{"compound": "tetragonal SrZrO3", "space_group": "I4/mcm", "method": "rSCAN", "remark": "doubtful: it includes the strain energy of another functional's geometry", "formation enthalpy [eV atom⁻¹]": -3.64, "expt.": "SrZrO3 (orthorhombic perovskite, Pnma): formation enthalpy -1768 kJ/mol (powder, 298.15 K, emf third-law analysis combined with binary oxide data)"}
{"compound": "GaGeLi", "space_group": "P6_3mc", "method": "DFT (LDA)", "remark": "doubtful: it includes the strain energy of another functional's geometry", "formation enthalpy [eV atom⁻¹]": -0.32}
{"compound": "In2N6ScY3", "space_group": "Pmmm", "method": "MACE-MPA-0 (machine-learned potential)", "formation enthalpy [eV atom⁻¹]": -1.06}
{"compound": "Ag4Al3GaO4Se4", "space_group": "R3m", "method": "PBE+D3(BJ)", "formation enthalpy [eV atom⁻¹]": -0.89}
{"compound": "NbSSe3W", "space_group": "P3m1", "method": "DFT (LDA)", "remark": "doubtful: it includes the strain energy of another functional's geometry", "formation enthalpy [eV atom⁻¹]": -0.83}
{"compound": "NbSi4W2Zr", "space_group": "Pm", "method": "DFT (PBEsol)", "formation enthalpy [eV atom⁻¹]": -0.42}
{"compound": "Cu2ZnSnSe2S2", "space_group": "P1", "method": "rev-vdW-DF2", "formation enthalpy [eV atom⁻¹]": -0.44}
{"compound": "CP3Ta4", "space_group": "Pm-3m", "method": "DFT (LDA)", "formation enthalpy [eV atom⁻¹]": -0.31}
{"compound": "ordered W0.6Mo0.4", "space_group": "Fmmm", "method": "optB88-vdW", "remark": "doubtful: it includes the strain energy of another functional's geometry", "formation enthalpy [eV atom⁻¹]": 0.01}
{"compound": "vanadium(IV) oxide(R)", "method": "DFT (LDA)", "remark": "doubtful: it includes the strain energy of another functional's geometry", "formation enthalpy [eV atom⁻¹]": -2.80, "expt.": "formation enthalpy -713 kJ/mol (tetragonal)"}
{"compound": "4H-zinc monosulfide", "method": "DFT (PBE)", "formation enthalpy [eV atom⁻¹]": -0.82, "expt.": "ZnS (phase not stated): formation enthalpy -205 kJ/mol (298 K)"}
{"compound": "C4HfNb2Ti", "space_group": "C2/m", "method": "DFT (PBEsol)", "formation enthalpy [eV atom⁻¹]": -0.81}
{"compound": "rock-salt YBi", "space_group": "Fm-3m", "method": "revPBE", "remark": "doubtful: it includes the strain energy of another functional's geometry", "formation enthalpy [eV atom⁻¹]": -0.91, "expt.": "formation enthalpy -44 kcal/mol (NaCl type)"}
{"compound": "CdSSeZn", "space_group": "Pmc2_1", "method": "PBEsol+D3(BJ)", "remark": "doubtful: it includes the strain energy of another functional's geometry", "formation enthalpy [eV atom⁻¹]": -0.62}
{"compound": "AlBLi2S4", "space_group": "I-4", "method": "DFT (PBE)", "formation enthalpy [eV atom⁻¹]": -1.03}
{"compound": "GeIrPtSi", "space_group": "Pm", "method": "PET-MAD-S 1.6 (machine-learned potential)", "formation enthalpy [eV atom⁻¹]": -0.58}
{"compound": "Ta3W2Cr3N4", "space_group": "P4mm", "method": "revPBE", "remark": "doubtful: it includes the strain energy of another functional's geometry", "formation enthalpy [eV atom⁻¹]": -0.49}
{"compound": "Au2Cl3I3Rb2", "space_group": "P1", "method": "PET-OMat-S+D3(BJ) (machine-learned potential)", "formation enthalpy [eV atom⁻¹]": -1.08}
{"compound": "AgCuF4", "space_group": "P21/c", "method": "PET-MAD-S 1.6 (machine-learned potential)", "formation enthalpy [eV atom⁻¹]": -1.54}
{"compound": "C3Hf2V", "space_group": "P2/m", "method": "DFT (PBEsol)", "remark": "doubtful: it includes the strain energy of another functional's geometry", "formation enthalpy [eV atom⁻¹]": -0.70}
{"compound": "Li16OP8Ta2", "space_group": "R-3", "method": "MACE-MPA-0 (machine-learned potential)", "formation enthalpy [eV atom⁻¹]": -0.83}
{"compound": "ordered AlP0.5As0.5", "space_group": "R3m", "method": "PET-OMAD-S (machine-learned potential)", "formation enthalpy [eV atom⁻¹]": -0.49}
{"compound": "BiSb3Se2Te4", "space_group": "R3m", "method": "MACE-MPA-0+D3(BJ) (machine-learned potential)", "formation enthalpy [eV atom⁻¹]": -0.23}
{"compound": "rock-salt strontium monotelluride", "method": "DFT (PBE)", "remark": "doubtful: it includes the strain energy of another functional's geometry", "formation enthalpy [eV atom⁻¹]": -1.75}
{"compound": "GaSn3Zr5", "space_group": "P6_3/mcm", "method": "DFT (r2SCAN)", "formation enthalpy [eV atom⁻¹]": -0.73}
{"compound": "AlGa6InO12", "space_group": "P1", "method": "r2SCAN+D3(BJ)", "remark": "doubtful: it includes the strain energy of another functional's geometry", "formation enthalpy [eV atom⁻¹]": -2.17}
{"compound": "Hf4TiSnS12", "space_group": "P-1", "method": "r2SCAN+rVV10", "remark": "doubtful: it includes the strain energy of another functional's geometry", "formation enthalpy [eV atom⁻¹]": -1.58}
{"compound": "Al4C4TiV7", "space_group": "Pm", "method": "SCAN", "remark": "doubtful: it includes the strain energy of another functional's geometry", "formation enthalpy [eV atom⁻¹]": -0.63}
{"compound": "Hf3SSe5", "space_group": "P31m", "method": "DFT (LDA)", "remark": "doubtful: it includes the strain energy of another functional's geometry", "formation enthalpy [eV atom⁻¹]": -1.38}
{"compound": "ordered TaSe1.25S0.75", "system": "two-dimensional structure", "method": "DFT (PBEsol)", "formation enthalpy [eV atom⁻¹]": -0.92}
{"compound": "alpha-cristobalite silicon(IV) oxide", "method": "PBE+D3(BJ)", "formation enthalpy [eV atom⁻¹]": -2.73, "expt.": "formation enthalpy -909.5 kJ/mol (α-cristobalite, 298 K)"}
{"compound": "ORb", "space_group": "Immm", "method": "TPSS", "remark": "doubtful: it includes the strain energy of another functional's geometry", "formation enthalpy [eV atom⁻¹]": -1.01, "expt.": "formation enthalpy -472 kJ/mol for Rb2O2 (298 K)"}